Within DFT (r2SCAN), a neutral Pd interstitial in Pd3AuSn2Sb6 (R-3, No. 148) (calculated in a cell of 24 atoms) is found to have a largest shift of a host atom of 0.697 Å.

NbWO5 (P4/nmm, No. 129) was studied in DFT (r2SCAN), where its density of states within about 0.4 eV of the Fermi level equals 0.286 states/eV per atom.

Within DFT (r2SCAN), a neutral Ga vacancy (site 2 of 3) in Ba2ZnGa4Ge3 (P-4m2, No. 115) (calculated in a cell of 30 atoms) is found to have a mean outward shift of the defect site's first shell of neighbours of 0.120 Å and a largest shift of a host atom of 0.141 Å.

La6RhSb2 (P31m) was studied in v2-sregTM, where its density of states within about 0.4 eV of the Fermi level equals 1.243 states/eV per atom.

Within DFT (r2SCAN), ordered Ti2Ge0.5Si0.5 (P4/mcc, No. 124) is found to have a density of states within about 0.4 eV of the Fermi level of 0.571 states/eV per atom.

Within SCAN, a neutral Cu vacancy (site 2 of 2) in AuCu6Ga (P-6m2) (24-atom cell) is found to have a density of states within about 0.4 eV of the Fermi level of 0.278 states/eV per atom.

Neutral Se on the Te site (site 2 of 2) in ordered SnSe0.25Te0.75 (Cmmm, No. 65) (calculated in a cell of 32 atoms) was studied in revM06 (remark: doubtful), where its calculated widest gap near the Fermi level equals 1.176 eV and its calculated gap between filled and empty levels equals 1.176 eV.

The (110) facet of Fe2Ni5 (C2/c, No. 15) (8.0-Å-thick slab) was studied in DFT (r2SCAN), where its mean distance to the nearest neighbour equals 2.400 Å, its distance between the film's outermost nuclei equals 7.387 Å and its shortest distance between two atoms equals 2.318 Å.

tungstenite (tungsten disulphide) (P6_3/mmc, No. 194) was studied in rev-vdW-DF2 (remark: doubtful), where its mean electron mass equals 0.52 m_e.

Within MACE-MPA-0 (machine-learned potential), Ge substituting for Zn in stannite Cu2ZnSiTe4 (I-42m) (1 in 4) is found to have a substitution energy of 1.34 eV.

A (001) film of ScGe (about 10 Å thick, with Lu for the outermost Sc) was studied in r²SCAN-L, where its density of states within about 0.2 eV of the Fermi level equals 0.676 states/eV per atom.

Hf3AuGa3 (C2/m, No. 12) was studied in DFT-PBEsol, where its volume equals 18.2 Å³/atom.

SrMgPdAg (R3m, No. 160) was studied in hybrid DFT (HSE06), where its calculated band gap equals 0.00 eV.

Rh3CrAs4 (Pm, No. 6) was studied in hybrid DFT (HSE06), where its density of states within about 0.4 eV of the Fermi level equals 0.342 states/eV per atom, its spin polarisation near the Fermi level equals -25.79 % and its largest spin moment on one atom equals 2.649 μB.

Within mTASK, NaBa2O6At (Fm-3m, No. 225) is found to have a mean electron mass of 0.67 m_e.

Mn substituting for Ge (site 2 of 2) in Ge3N4 (P31c) (1 in 12) was studied in DFT (LDA), where its net spin moment of the cell equals 3 μB and its largest spin moment on one atom equals 2.752 μB.

Fe substituting for Co (site 2 of 3) in Sr2RuCo3Ge4 (C222) (1 in 9) was studied in DFT (r2SCAN), where its lattice constant a equals 5.769 Å, its lattice constant b equals 5.771 Å, its lattice constant c equals 10.77 Å, its mean distance from the doped site to its 4 nearest neighbours equals 2.320 Å and its change in volume per atom equals 0.114 %.

Cd3AlGa2As3Se3 (Cm, No. 8) was studied in DFT-PBEsol, where its bulk modulus equals 60 GPa.

Ba6Os2N6O (R-3, No. 148) was studied in DFT (r2SCAN), where its density of states within about 0.4 eV of the Fermi level equals 0.330 states/eV per atom, its spin polarisation near the Fermi level equals 65.12 % and its largest spin moment on one atom equals 0.460 μB.

Within hybrid DFT (HSE06), a neutral N vacancy (next to 4 Ga) in In2Ga4N5As (P3, No. 143) (calculated in a cell of 36 atoms) is found to have a calculated widest gap near the Fermi level of 1.753 eV and a calculated gap between filled and empty levels of 0.000 eV.

Within DFT-PBEsol, the (100) facet of V8Mo4Cr (C2/m, No. 12) (8.5-Å-thick slab) is found to have a density of states within about 0.2 eV of the Fermi level of 1.051 states/eV per atom.

Within hybrid DFT (HSE06), SrBiNO5 (P1, No. 1) is found to have a lattice constant a of 5.693 Å, a lattice constant b of 5.834 Å and a lattice constant c of 7.876 Å.

Within PET-OMat-S (machine-learned potential), V3B2 (P4/mbm) is found to have a volume of 9.9 Å³/atom. When V3B2 (P4/mbm) is measured, the volume is 10.02 Å³/atom (diffraction).

Within DFT (LDA), a neutral Al interstitial in HfZr3Al2C2 (P3m1, No. 156) (32-atom host supercell, chemical potentials taken from the elemental phases) (remark: doubtful: it includes the strain energy of another functional's geometry) is found to have a defect formation energy of -1.17 eV.

The (010) facet of Pd8AuSn2 (Immm, No. 71) (10.8-Å-thick slab) was studied in DFT-PBEsol, where its calculated band gap equals 0.00 eV.

Within r²SCAN+SOC, the (10-11) facet of PtAg2 (P-3m1, No. 164) (11.4-Å-thick slab) is found to have a density of states within about 0.2 eV of the Fermi level of 0.383 states/eV per atom.

Within DFT-PBEsol, the (100) facet of La2Sc2Sb2P (I4/mmm, No. 139) (4.8-Å-thick slab) is found to have a density of states within about 0.2 eV of the Fermi level of 1.179 states/eV per atom.

Within DFT-PBEsol, the (010) surface of TeSe (P212121) (6.6 Å film) is found to have an electron affinity of 4.18 eV.

Mg4Zr3TiO12 (P-1, No. 2) was studied in TPSSh, where its calculated band gap equals 3.88 eV.

The (0001) facet of Pt2Cu (P6_3/mmc, No. 194) (13.2-Å-thick slab) was studied in hybrid DFT (HSE06), where its calculated band gap equals 0.00 eV.

CsLiCdSe2 (I-4m2, No. 119) was studied in hybrid DFT (HSE06), where its volume equals 29.1 Å³/atom.

Within PET-OMat-S (machine-learned potential), LaY4Al5 (P4/mmm, No. 123) is found to have a bulk modulus of 61 GPa.